Q: What does HSE give for the (110) face of tetragonal La2PdGa in P4/mmm (10.3 Å film) (remark: doubtful: it includes the strain energy of another functional's geometry)?
A: The E_surf is 0.8 J m⁻².

Q: What does HSE give for trigonal AgAl5 in P-3m1?
A: The density of states within about 0.4 eV of the Fermi energy is 0.333 states/eV per atom.

Q: What does PBE0@PBE give for the (100) face of t-HfO2 (7.1 Å film) (remark: doubtful: the cells may differ in a second way, such as a distortion that only some of them made, so their differences needn't come from the stated change)?
A: The theoretical E_g (direct) is 6.220 eV.
When bulk HfO2 (monoclinic, P21/c) is measured, the smallest direct gap is 5.61 eV (powder, 300 K, diffuse reflectance).

Task: estimate the AM05 result for triclinic Ni3B in P1.
Answer: density of states within about 0.4 eV of the Fermi energy 0.852 states/eV per atom

Task: estimate the PET-OMat-S (machine-learned potential) result for the (100) face of tetragonal Ti4MnBi2 in I4/mcm (10.4 Å film).
Answer: E_surf 1.1 J m⁻²

Q: What does r²SCAN give for neutral N_i in rhombohedral Nb7Ir6 in R-3m (52-atom cell, Ir-rich)?
A: The formation energy E_f is -0.8 eV.

Q: What does GGA-PBEsol give for a slab cut parallel to the (100) plane of VTaC2 (about 13 Å thick, with Cr for the outermost V)?
A: The mean distance to the closest neighbouring atom is 2.062 Å, the vertical distance between the top and bottom atoms is 10.90 Å and the distance from a substituted site to the nearest host atom in the film is 1.887 Å.

Task: estimate the r2SCAN+SOC result for Zr substituting for Ti in TiCoAl in I4mm (1 in 9).
Answer: density of states within about 0.4 eV of the Fermi energy 0.892 states/eV per atom

Task: estimate the PET-OMat-S (machine-learned potential) result for orthorhombic Ca2Pd3 in Cmce.
Answer: Voigt–Reuss–Hill shear modulus 24.24 GPa, isotropic Young's modulus in the Voigt–Reuss–Hill (VRH) scheme 65.03 GPa, Poisson's ratio (Hill) 0.341, polycrystalline P-wave velocity 4.057 km s⁻¹, transverse elastic wave velocity in the polycrystal 1.992 km s⁻¹ and Debye temperature from elastic wave velocities 238.7 K

Q: What does rev-vdW-DF2 give for a neutral W vacancy (next to 3 Se and 3 Te) in W2SSe2Te in P3m1 (24-atom cell, from the pure elements)?
A: The formation energy E_f is 3.0 eV.

Q: What does LDA give for C substituting for B in LaMn2BSi2 in P4/mmm (1 in 4) (remark: doubtful: it includes the strain energy of another functional's geometry)?
A: The substitution energy E_sub is 0.3 eV.

Q: What does GGA-PBEsol give for monoclinic Sn2Ge2Si9C in Cm?
A: The transverse elastic wave velocity in the polycrystal is 3.730 km s⁻¹ and the Debye temperature from elastic wave velocities is 452.5 K.

Q: What does r²SCAN give for monoclinic Pb2HgSnTe2Se2 in P2/m?
A: The average bond length from Te to its 6 closest atoms is 3.117 Å and the average bond length from Se to its 6 closest atoms is 3.117 Å.

Task: estimate the GGA-PBEsol result for the (11-20) face of rhombohedral Y4SeS2 in R-3m (5.8 Å film).
Answer: work function φ 2.9 eV

Q: What does r2SCAN+rVV10 give for tetragonal Rh2ZnGe in P4/mmm?
A: The density of states within about 0.4 eV of the Fermi energy is 0.385 states/eV per atom.

Q: What does BEEF-vdW give for Sr3Pd4Sn7 in P-1?
A: The density of states within about 0.4 eV of the Fermi energy is 0.454 states/eV per atom.